| Crystal | Space group | Case | Theory | Result | measured |
|---|---|---|---|---|---|
| PbRb2O3 | Cmc21, #36 | - | SevenNet-0 (machine-learned potential) | cell volume per atom 21.4 Å³/atom | volume 20.34 Å³/atom (diffraction) |
| Sr2CP2Cl2 | C2/m, #12 | under biaxial strain of -3% in the (001) plane | PET-OMat-S+D3(BJ) (machine-learned potential) | ΔE vs. the undeformed cell 5.035 meV atom⁻¹; mean in-plane stress σ∥ (positive = tensile) -1.035 GPa | - |
| CuLaOSe | P4/nmm, #129 | under biaxial strain of -2% in the (001) plane | WC | theoretical Eg 1.48 eV | unstrained CuLaOSe (P4/nmm): band gap 2.8 eV (direct) |
| ZrSi5N8 | I-4, #82 | - | GFN1-xTB (tight binding) | lowest optical-branch frequency at the BZ center (negative for an imaginary mode) 108.8 cm-1 | - |